DFT results

Calculations on rhombohedral NbTe<sub>2</sub> in R3m, No. 160 with HSE06 yield a calculated band gap of 0.00 eV. In experiments on NbTe2 (C2/m), the band gap is 0 eV (a metal, no gap). With HSE06, we obtain for HgScAu2Si2 in P-6m2 (+1.5% biaxial strain in the (0001) plane) a volume per atom of 18.6 Å3/atom.